Task: estimate the hybrid DFT (HSE06) result for Cd₂O₄Si (Pnma).
Answer: theoretical E_g 3.35 eV

Task: estimate the hybrid DFT (HSE06) result for NdOSbZn (P4/nmm) (remark: 4f levels left out).
Answer: theoretical E_g 0.82 eV

Task: estimate the hybrid DFT (HSE06) result for CuGaSe2 (Pna21).
Answer: theoretical E_g 1.50 eV
Experiment gives CuGaSe2 (chalcopyrite, I-42d) a band gap of 1.68 eV (300 K).

Q: What does hybrid DFT (HSE06) give for Bi₁₆HfO₄₀S₇ (P1)?
A: The theoretical E_g is 3.46 eV.

Q: What does B3LYP give for C₃PSi₂₈ (I4̄3m)?
A: The theoretical E_g is 0.00 eV.

Q: What does hybrid DFT (HSE06) give for Ca₂SSe (R3̄m)?
A: The theoretical E_g is 3.05 eV.

Q: What does G0W0 with spin-orbit coupling give for AgHfRbTe₃ (P2₁/m)?
A: The theoretical E_g is 0.91 eV.

Task: estimate the QSGW result for Bi₂O₂Se (I4/mmm).
Answer: theoretical E_g 1.39 eV

Task: estimate the DFT (r2SCAN) result for LiTi3N4 (Cmmm).
Answer: theoretical E_g 0.00 eV

Task: estimate the DD-RSH-CAM with spin-orbit coupling result for Ga₂Se₂Te (I4₁md).
Answer: theoretical E_g 2.76 eV

Q: What does hybrid DFT (HSE06) give for Cd₃Mg₂Se₅ (I4̄m2)?
A: The theoretical E_g is 2.25 eV.

Task: estimate the hybrid DFT (HSE06) result for HgK₂O₂ (I4/mmm).
Answer: theoretical E_g 3.42 eV

Q: What does DFT (r2SCAN) give for Cu₅LaSi₃ (Pnma)?
A: The theoretical E_g is 0.00 eV.

Q: What does hybrid DFT (HSE06) give for Br₉Cs₃Sb₂ (P3̄m1)?
A: The theoretical E_g is 2.38 eV.
Measurements on it find an optical gap of 2.52 eV (powder, absorption edge).

Task: estimate the hybrid DFT (HSE06) result for Ba2CdAs2 (Cmc21).
Answer: theoretical E_g 1.02 eV

Task: estimate the r2SCAN+U result for Ba₁₆Mo₈O₄₈Sc₇Zr (I4/mmm).
Answer: theoretical E_g 0.61 eV

Q: What does r2SCAN+rVV10 give for As₂GeK₂ (Ibam)?
A: The theoretical E_g is 1.09 eV.

Task: estimate the HSEsol result for CuLa₂O₁₆RbW₄ (P1).
Answer: theoretical E_g 3.00 eV

Q: What does evGW0 give for As₃Mg₂PPb₂ (C2)?
A: The theoretical E_g is 0.68 eV.

Q: What does hybrid DFT (HSE06) give for Al₁₁BiN₂₄Sc₁₂ (Pm)?
A: The theoretical E_g is 2.42 eV.

Task: estimate the HSEsol result for Ag₄In₄LiTe₁₆Zn₇ (I4̄).
Answer: theoretical E_g 0.00 eV

Task: estimate the r2SCANh result for Cs₄F₆Mn (R3̄c).
Answer: theoretical E_g 3.97 eV

Task: estimate the hybrid DFT (HSE06) result for HgLa₂O₂S₂ (P4₂/nmc).
Answer: theoretical E_g 2.65 eV

Q: What does GW (G₀W₀@r2SCAN) give for Ga₂O₉Y₄ (P2₁/c) (start: r²SCAN)?
A: The theoretical E_g is 6.07 eV.